DFT results

Within DFT (PBE), V₂NbMoO₈ in Cmmm ((100)-plane biaxial strain: -1%) is found to have an atomic volume of 11 Å3/atom. Within r2SCANh, MoSSe in P3m1 is found to have a computed E_g of 0.9 eV. In experiments on MoSSe (P3m1), the band gap is 1.96 eV (film, 1 layer, 13 K, scanning tunnelling spectroscopy). AuCuSn₂ in Pnnm ((100)-plane biaxial strain: +3%) was studied in DFT (PBE), where its longest Au bond length in the first coordination shell equals 2.924 Å and its ε_zz (z normal to the (100) plane) equals -1.662 %. TaRu₂Co in P4/mmm was studied in DFT (PBEsol), where its lattice parameter along the a axis equals 3.772 Å, its c-axis length equals 3.781 Å, its density ρ equals 13.64 g/cc and its average nearest-neighbour interatomic distance equals 2.667 Å. ZrWSiN in R3m was studied in DFT (PBE), where its N(E) within ~0.2 eV of E_F equals 0.610 states/eV per atom and its ⟨v_F⟩ equals 3.547 10⁵ m/s. delta-WN in P-6m2 was studied in SCAN, where its atomic volume equals 10 Å3/atom. Experimentally, it has a volume of 10.23 Å³/atom (diffraction). Within DFT (PBEsol), NaAuO in Cmme is found to have an enthalpy of formation of -0.7 eV per atom. SrMn₂As₂ in P3̄m1 was studied in MACE-MPA-0 (machine-learned potential) (remark: not the ground state), where its atomic volume equals 22 Å3/atom. Within GFN1-xTB (tight binding), Si5GeN8 in Pm (-0.8% biaxial strain in the (100) plane) is found to have a harmonic mean of the directional hole effective masses of 1.827 m0, an energy relative to the unstrained structure of 1.520 meV per atom and an average in-plane stress (tensile positive) of -2.668 GPa. Within WC, IGZO in R3m is found to have a computed minimum vertical band gap of 1.128 eV. Experimentally, InGaZnO4 (R-3m) has a band gap of 3.5 eV (single crystal). Within DFT (PBEsol), FeMn₃PtNi₃ in P4̄m2 is found to have a magnetic moment of 1.8 μB/atom. ScLuAl₂O₆ in P3̄m1 (+0.75% [0001]/[11̄00] shear strain) was studied in DFT (PBE), where its average nearest-neighbour interatomic distance equals 1.930 Å, its minimum first-shell distance around Sc equals 2.143 Å and its longest Sc bond length in the first coordination shell equals 2.150 Å.